Simulation summary

Crystal & Space group & System & Theory & Remark & Atomic volume [Å3/atom] & expt. \\
\hline
TlRuCrO6 & P312 & - & DFT-PBEsol & doubtful & 11.7 & - \\
epsilon-In2S3 & - & +1.5% uniaxial strain along [0001] & DFT-PBEsol & - & 22.1 & unstrained In2S3 (R-3c): volume = 21.83 Å³/atom (diffraction) \\
PbO & P6_3mc & - & rev-vdW-DF2 & - & 21.6 & PbO (P4/nmm): volume = 19.88 Å³/atom (300 K, diffraction) \\
Fe2Pt3Ni3 & Cm & - & EAM (force field) & - & 12.4 & - \\